Computed values

Crystal & Symmetry & System & Method & Remark & Result & experiment \\
\hline
chalcopyrite magnesium silicon phosphide & - & - & r2SCANh & - & calculated widest gap in the density of states around E_F 2.088 eV; calculated HOMO-LUMO energy gap ΔE_HL 2.088 eV & band gap = 2.2 eV \\
Sc2InAlN4 & #160 & - & DD-PBE0 & - & calculated widest gap in the density of states around E_F 1.842 eV; calculated HOMO-LUMO energy gap ΔE_HL 1.842 eV & - \\
Al5PAs2Sb2 & #160 & - & r2SCAN0 & - & calculated widest gap in the density of states around E_F 2.260 eV; calculated HOMO-LUMO energy gap ΔE_HL 2.260 eV & - \\
Sr2CaMoO6 & #14 & Ag substitutional on Ca, 1 of 4 replaced & HSE06 & doubtful & calculated widest gap in the density of states around E_F 1.263 eV & undoped Sr2CaMoO6 (P21/c): optical gap = 2.7 eV (at room temperature, from the onset of optical absorption) \\
wolframite indium niobate & - & Ga substitutional on In, 1 of 4 replaced & PBEsol & - & calculated widest gap in the density of states around E_F 3.214 eV; calculated HOMO-LUMO energy gap ΔE_HL 3.214 eV & - \\
TlIO3 & R3m & neutral I-on-Tl antisite, 45-atom cell & r2SCAN & - & calculated widest gap in the density of states around E_F 2.371 eV; calculated HOMO-LUMO energy gap ΔE_HL 0.484 eV & - \\
K2PdTe2 & #12 & - & HSE06 & - & calculated widest gap in the density of states around E_F 0.921 eV; calculated HOMO-LUMO energy gap ΔE_HL 0.921 eV & - \\
rhombohedral ScCuO2 & - & As substitutional on O, with 12.5% arsenic & LC-ωPBE & doubtful & calculated widest gap in the density of states around E_F 5.255 eV & undoped ScCuO2 (3-layer polytype, R-3m): optical gap = 3.88 eV (powder, UV-vis absorption spectra) \\
M-fergusonite lutetium niobate & - & Sn substitutional on Lu, 1 of 4 replaced & HSE06 & doubtful: a missing or small moment may come from starting with too little spin, or none & calculated widest gap in the density of states around E_F 3.097 eV; calculated HOMO-LUMO energy gap ΔE_HL 0.000 eV & - \\
RbKMg2Bi2 & #99 & - & MS2 & - & calculated widest gap in the density of states around E_F 0.508 eV; calculated HOMO-LUMO energy gap ΔE_HL 0.508 eV & - \\
AgInSe2O8 & C2/m & - & HSE06 & - & calculated widest gap in the density of states around E_F 3.070 eV; calculated HOMO-LUMO energy gap ΔE_HL 3.070 eV & - \\
MgLa2GeO6 & R-3 & P substituting for Ge, 1 in 4 & mTASK & - & calculated widest gap in the density of states around E_F 5.673 eV; calculated HOMO-LUMO energy gap ΔE_HL 0.000 eV & - \\
FrAsH & #12 & neutral H vacancy, 36-atom supercell & MS1 & - & calculated widest gap in the density of states around E_F 0.477 eV; calculated HOMO-LUMO energy gap ΔE_HL 0.338 eV & - \\
open-framework Si (Si24) & Cmcm & - & B1WC & - & calculated widest gap in the density of states around E_F 1.118 eV; calculated HOMO-LUMO energy gap ΔE_HL 1.118 eV & band gap = 1.3 eV (open-framework Si24, quasidirect) \\
UCaO4 & R-3m & neutral Ca vacancy, 24-atom cell & M06-SX & - & calculated widest gap in the density of states around E_F 3.223 eV; calculated HOMO-LUMO energy gap ΔE_HL 0.058 eV; M_tot per cell 2 μ_B; largest on-site spin moment 0.290 μ_B & - \\
copper(I) tetracyanoborate (CuBC4N4) & #215 & Sb substitutional on C, 1 of 16 replaced & HSE06 & doubtful: a hybrid seldom loses a moment, so this one has probably kept a false state from its start & calculated widest gap in the density of states around E_F 1.706 eV; calculated HOMO-LUMO energy gap ΔE_HL 0.000 eV; M_tot per cell 0.000 μ_B; largest on-site spin moment 0.001 μ_B & - \\
chalcopyrite silver aluminum sulfide & - & Bi substitutional on Ag, 1 of 8 replaced & DD-r2SCANH & doubtful & calculated widest gap in the density of states around E_F 1.815 eV & AgAlS2 (I-42d): band gap = 3.19 eV (the energy of the direct band-edge exciton, at 300 K, by thermoreflectance spectroscopy, on a single crystal) \\
Cu3GaAl2Se6 & C2 & Sn substituting for Al (site 1 of 3), 1 in 8 & HSE06 & doubtful: a missing or small moment may come from starting with too little spin, or none & calculated widest gap in the density of states around E_F 0.873 eV; calculated HOMO-LUMO energy gap ΔE_HL 0.000 eV; M_tot per cell 0.000 μ_B; largest on-site spin moment 0.000 μ_B & - \\
tricalcium aluminate (Ca3Al2O6) & #139 & Se substitutional on O (next to 1 Al), 1 of 30 replaced & LDA & - & calculated widest gap in the density of states around E_F 2.522 eV; calculated HOMO-LUMO energy gap ΔE_HL 2.522 eV & - \\
delafossite silver aluminate & #166 & Hg substitutional on Al, 1 of 7 replaced & r2SCAN+D4 & - & calculated widest gap in the density of states around E_F 1.431 eV; calculated HOMO-LUMO energy gap ΔE_HL 0.000 eV & undoped AgAlO2 (3-layer polytype, R-3m): band gap = 3.2 eV (powder, diffuse reflectance) \\
Cs2NaFeBr6 & #139 & neutral Br vacancy, 30-atom supercell & DD-RSH-CAM & not the ground state; doubtful & calculated widest gap in the density of states around E_F 3.132 eV & - \\
Zn4SSe2Te & #38 & Al substitutional on Zn (next to 2 Se and 2 Te), 1 of 16 replaced & PBEsol & - & calculated widest gap in the density of states around E_F 0.742 eV; calculated HOMO-LUMO energy gap ΔE_HL 0.000 eV & - \\
indium titanate (In2TiO5) & #63 & - & GW (G₀W₀@r2SCAN) & - & calculated widest gap in the density of states around E_F 3.959 eV; calculated HOMO-LUMO energy gap ΔE_HL 3.959 eV & - \\
Cu2SiTe3 & Fdd2 & Ge substituting for Si, 1 in 4 & sX-LDA & - & calculated widest gap in the density of states around E_F 0.359 eV; calculated HOMO-LUMO energy gap ΔE_HL 0.359 eV & - \\